When Ti3MoSi3Ge (Pm) (-1% uniaxial strain along [100]) is calculated with DFT-LDA, the DOS within ~0.2 eV of EF is 0.588 states/eV per atom.
We ran GGA-PBE on an atomically thin sheet of PtTe2 and found that its lowest optical-branch frequency at the BZ center (negative for an imaginary mode) is 125.5 cm⁻¹.
We ran GGA-PBE on Sr3ZrSn2O9 (P-3m1, trigonal) and found that its calculated E_gap is 2.85 eV.
When ε-Ti2N (P42/mnm) is calculated with SCAN, the DOS within ~0.2 eV of EF is 0.461 states/eV per atom.
When TiCrAlC (P-3m1, trigonal) ((0001) biaxial strain, ε = +1%) is calculated with GGA-PBEsol, the DOS within ~0.2 eV of EF is 0.468 states/eV per atom.
We ran MACE-MPA-0 (machine-learned potential) on Zr2VRu3Si3 (Amm2, orthorhombic) ((001) biaxial strain, ε = +2.4%) and found that its E_strain is 15.70 meV/atom and its average in-plane stress (tensile positive) is 6.542 GPa.
When HfZr3Se8 (C2/c) is calculated with GGA-PBE, the V/N is 24.5 Å³/atom.
We ran GGA-PBEsol on wurtzite CdS (-2.4% [11-20] uniaxial strain, lateral dimensions fixed) and found that its avg. NN distance rNN is 2.504 angstrom, its d_min(S–first shell) is 2.504 angstrom and its d_max from S to its first coordination shell is 2.510 angstrom.
When TaO2F (P4/mmm, tetragonal) (-3.6% [001] uniaxial strain, lateral dimensions fixed) is calculated with PET-MAD-S 1.6 (machine-learned potential) (remark: without LO-TO splitting), the highest Γ-point phonon frequency is 636 cm⁻¹.
When anti-Th3P4-type La4Sb3 is calculated with PW91 (remark: doubtful), the DOS within ~0.4 eV of EF is 0.892 states/eV per atom.
We ran SevenNet-0 (machine-learned potential) on MgNi4PbSi2 (P-6m2, hexagonal) (remark: doubtful: it relaxed to a cell whose proportions differ from the given one's by over 8%) and found that its V/N is 14.6 Å³/atom.
In the lab, BN (hexagonal (layered), P63/mmc) shows a smallest direct gap of 6.42 eV (film, 300 K, photocurrent excitation spectroscopy). We ran revPBE on w-BN and found that its calculated Eg (direct) is 8.347 eV.
When Sc3InN4 (R-3m, rhombohedral) is calculated with r2SCAN+D3(BJ), the calculated Eg (direct) is 2.055 eV.
We ran r2SCAN meta-GGA on Fe5Ni (Cmmm, orthorhombic) (+1% uniaxial deformation along [100]) and found that its net magnetic moment μ is 2.28 μB per atom.
We ran TPSS on TiSnS4 (P-3m1, trigonal) and found that its CBM effective mass is 0.67 m₀.
When NaTaO2S (P4/mmm, tetragonal) is calculated with GGA-PBE, the enthalpy of formation is -2.10 eV atom⁻¹.